DFT (LDA) run on FeKCl3 (space group Pnma) finished: maximum local spin moment = 3.454 Bohr magnetons [experimental value: ordered moment 4.1 μB (for Fe, 4.2 K, neutron powder diffraction)]
DFT-PBEsol run on Pt2MoSi3 (space group Pmc21), +1% (001) biaxial strain finished: cell volume per atom = 14.7 Å³ per atom [experimental value: unstrained Pt2MoSi3 (Pmc21): volume 14.57 Å³/atom (293 K, diffraction)]